compound & symmetry & theory & bulk modulus [GPa] & lab value \\
\hline
Cu$_{12}$Sb$_4$S$_{13}$ & I-43m, No. 217 & BEEF-vdW & 48 & bulk modulus = 56.4 GPa (cubic tetrahedrite, low-pressure region, synchrotron X-ray diffraction in diamond anvil cell) \\
trippkeite (CuAs$_2$O$_4$) & - & HSE06+D3 & 41 & - \\
Be2SiO4 & R-3 & PET-MAD, Reuss's bound at 300 K, on a structure that the potential relaxed and DFT didn't & 176 & bulk modulus = 201 GPa (high-pressure X-ray diffraction) \\
hcp Tc & - & r2SCAN & 319 & bulk modulus = 288 GPa (X-ray diffraction in a diamond anvil cell to 67 GPa) \\
cubic EuF$_2$ & - & PBE0 & 70 & bulk modulus = 64.4 GPa (fluorite, 300 K, adiabatic, ultrasonic pulse) \\
fluorite UO$_2$ & - & revPBE & 188 & bulk modulus = 209 GPa (uraninite, 298 K, adiabatic) \\
Ti$_2$InC & P6$_3$/mmc, No. 194 & PBE0 & 145 & bulk modulus = 148 GPa (MAX phase) \\
2H-SnS2 & P-3m1 & optB88-vdW & 34 & bulk modulus = 29 GPa (berndtite, single crystal, linear P-V fit to 5 GPa, static compression) \\